Simulation summary

Formula	Symmetry	Case	Theory	Remark	Mean atomic volume [Å3/atom]	measured
YGaN2	R-3m	-	r²SCAN-L	-	12.0	-
CsRbMgCrH6	P3m1	spins ferromagnetic	LDA	-	15.4	-
rhombohedral VS2H	R3m	-	rVV10	-	13.6	-
trigonal HfPd2O6	P-31m	-	r²SCAN	-	11.1	-
monoclinic RbCdInI4Br2	C2	(001) plane strained biaxially by +1.5%	HSE06	-	43.8	-
tetragonal In4BiSe3	I4/mmm	-	GGA-PBEsol	-	25.8	-
CeRh3B	Pm-3m	-	CHGNet 0.3.0 (machine-learned potential)	-	15.3	volume 14.56 Å³/atom (diffraction)
cubic Ti3SiC	Pm-3m	-	GGA-PBEsol	-	13.6	-
SnNi3S4	P-43m	-	LAK	-	18.8	-
tetragonal Ca3W2N6	I4/mmm	(001) plane strained biaxially by -1%	PET-OMat-S (machine-learned potential)	-	13.6	-
orthorhombic Cs2CdSe2	Ibam	-	SevenNet-0+D3(BJ) (machine-learned potential)	-	38.3	-
monoclinic Pt3S3TeSe2	Cm	(001) plane strained biaxially by -1.6%	PET-OMat-S (machine-learned potential)	doubtful: it relaxed to a cell whose proportions differ from the given one's by over 8%	21.9	-
monoclinic Zr2TiWN4	C2/m	-	GGA-PBEsol	-	10.6	-
tetragonal ordered Sn0.8Ge0.2Te	I4	-	GGA-PBEsol	-	30.0	-
ZrV2WN2	P21/m	-	GGA-PBEsol	-	11.6	-
monoclinic silver carbonate	-	-0.75% uniaxial deformation along [100]	r²SCAN	-	12.5	unstrained Ag2CO3 (P21/m): volume 12.57 Å³/atom (diffraction)
monoclinic CoTi2Te4	C2/m	-	r²SCAN	-	22.4	-
orthorhombic Sc5AsO4	Immm	-	MACE-MPA-0 (machine-learned potential)	-	13.1	-
tetragonal LaCoGe	P4/nmm	-	GGA-PBEsol	-	19.8	volume 20.60 Å³/atom (diffraction)
orthorhombic Hg3ZnSe2Te2	Pmm2	-	PET-OMAD-S (machine-learned potential)	-	29.9	-
monoclinic NaLiLuSbS4	P2/m	-	HSE06	-	21.1	-
orthorhombic Y2Sn3	Cmcm	-	HISS	-	28.1	-
hexagonal plutonium tribromide	P6_3/m	-	GGA-PBEsol	-	28.1	-
monoclinic HfZrTiSe6	Cm	-	rev-vdW-DF2	-	23.8	-